trigonal SrSi2 in P-3m1
functional: PBE
V/N: 23.6 A^3/atom
measured: SrSi2 (P4332): volume = 23.26 Å³/atom (diffraction)

rhombohedral perovskite TiHgO3 in R-3c
functional: r2SCAN
V/N: 11.4 A^3/atom

PbSnS2 in Pmc21
functional: r2SCAN+rVV10
V/N: 25.2 A^3/atom

hexagonal Ga2Pt2Ge in P6_3/mmc
functional: r2SCAN
V/N: 17.2 A^3/atom

triclinic Bi2Pb2Ca3O12 in P1
functional: r2SCAN+rVV10
V/N: 13.9 A^3/atom

tetragonal Sn4PtCs in I4/mcm
functional: PBE
V/N: 33.4 A^3/atom

cubic CoTcZr2 in Fm-3m
functional: r2SCAN
V/N: 17.1 A^3/atom

monoclinic ZrO4Te in P2_1/c
functional: r2SCAN+D4
V/N: 12.9 A^3/atom

tetragonal BiKF4 in I4_1/amd
functional: r2SCAN
V/N: 16.3 A^3/atom

tetragonal Ni4La3Si4 in I4/mmm
functional: r2SCAN+rVV10
V/N: 18.1 A^3/atom

W5B2 in Cmmm, no spin
functional: r2SCAN
V/N: 12.8 A^3/atom

rhombohedral Ru3Zr2Sb2 in R3m
functional: r2SCAN+rVV10
V/N: 18.2 A^3/atom

rhombohedral FeMnSr2O6 in R-3m
functional: r2SCAN+U
V/N: 11.6 A^3/atom

trigonal MoGa2O6 in P-31m
functional: r2SCAN+rVV10
V/N: 9.9 A^3/atom

LaAuGe in P63mc
functional: PBE
V/N: 24.1 A^3/atom
measured: volume = 23.45 Å³/atom (diffraction)

orthorhombic AuThAs in Pnma
functional: r2SCAN+rVV10
V/N: 22.8 A^3/atom